Computed values

compound, symmetry, system, method, remark, result, experiment
Sc2Ge2Te5, P-3m1, -, rev-vdW-DF2, -, a 4.169 Å; lattice parameter c 17.05 Å; mass density 5.649 g/cm^3; nearest-neighbor distance averaged over all atoms 2.915 Å, -
Zn3SSe2, Cmc21, "(100) biaxial strain, ε∥ = -4.5%, ε⊥ = 0", PBE, -, computed minimum direct energy gap 1.986 eV, -
AgLi2CuS2 (silver lithium copper sulfide), P-6m2, under 4 GPa pressure, LDA, -, volume 14.1 Å³/atom, -
CuAu-ordered Ga0.5In0.5P, -, "biaxial ε∥ = +0.8%, (001) plane", PET-OMat-S (machine-learned potential), -, volume 23.7 Å³/atom, -
In3AsSb2, I-4m2, "biaxial ε∥ = +2.25%, (001) plane", PBEsol, without LO-TO splitting, highest Γ-point phonon frequency 187 cm-1, -
ordered W0.5Mo0.5CoAl2, Pmm2, -, PBE, not the ground state, ΔHf -0.10 eV atom⁻¹, -
chromium disilicide (CrSi2), P6422, "biaxial ε∥ = -1.5%, (0001) plane", r2SCAN, without LO-TO splitting, highest Γ-point phonon frequency 504 cm-1, "unstrained CrSi2 (P6422): highest zone-centre phonon = 456 cm⁻¹ (single crystal, 295 K, circularly polarised Raman)"
ZrPtSi2 (zirconium platinum silicide), Pmn21, "biaxial ε∥ = -1.2%, (001) plane", MACE-MPA-0 (machine-learned potential), -, volume 15.6 Å³/atom, -
ordered Sn0.5Si1.5GeC, Pmm2, -, MACE-MPA-0 (machine-learned potential), doubtful: it relaxed to a cell whose proportions differ from the given one's by over 8%; without LO-TO splitting, highest Γ-point phonon frequency 581 cm-1, -
wurtzite aluminium antimonide, -, -, HSE06@PBE, -, computed VBM–CBM gap 1.51 eV, "AlSb (F-43m): band gap = 1.63 eV (300 K, bulk)"
Ga5AlP6, P3m1, +1% uniaxial strain along [1-100], PBEsol, -, effective mass of electrons 0.17 mₑ, -
YSc2CrO6, Cmc21, -, PBE+U, -, net magnetic moment μ 0.30 μB/atom, -
BeCd4Zn3S8 (beryllium cadmium zinc sulfide), Pm, -, MACE-MPA-0+D3(BJ) (machine-learned potential), -, ΔHf -0.76 eV atom⁻¹, -
Hf3SnO8 (hafnium tin oxide), Amm2, under uniaxial strain of -1.5% in the [001] direction, PBE, -, total energy per atom referenced to zero strain 2.164 meV per atom; applied uniaxial stress (σ > 0 for tension) -3.776 GPa, -
ZrSnSe4 (zirconium tin selenide), P-4m2, -, PBE, -, average DOS within approximately ±0.2 eV of the Fermi level 0.197 states/eV per atom, -
SrInCrO4 (strontium indium chromium oxide), Pnma, -, r2SCAN, -, maximum site-projected spin moment 1.050 μB, -
intermetallic Fe2PtNi, P2/m, "+3% uniaxial deformation along [010], cell otherwise fixed", PBE, -, nearest-neighbor distance averaged over all atoms 2.622 Å; shortest bond length from Ni to its first coordination sphere 2.622 Å; distance from Ni to its farthest first-shell neighbor 2.743 Å, -
SnSi3CGe3, Cm, -2.25% biaxial strain in the (001) plane, GFN1-xTB (tight binding), -, total energy per atom referenced to zero strain 8.298 meV per atom; average in-plane stress (tensile positive) -3.007 GPa, -
fcc copper, -, -, PBE+D3(BJ), -, compression modulus 168 GPa, bulk modulus = 138 GPa (293 K)
ordered Y5Ge1.5Si1.5, P-62m, "-2.25% uniaxial deformation along [0001], cell otherwise fixed", PBE, "doubtful: the average over energy may be far from the value at the Fermi level itself, and can even change the other way", average DOS within approximately ±0.4 eV of the Fermi level 0.659 states/eV per atom, -
TiW2NbC4 (titanium tungsten niobium carbide), Pmm2, -, LAK, -, volume 11.1 Å³/atom, -
In6SbAs2P3, P31m, "biaxial ε∥ = -2%, (0001) plane", PBE, -, volume 28.2 Å³/atom, -
intermetallic Th2CoAu3, P-6m2, -, PBEsol, -, ΔHf -0.45 eV atom⁻¹, -
InLiO (indium lithium oxide), P4/mmm, -, MACE-MPA-0 (machine-learned potential), -, volume 13.6 Å³/atom, -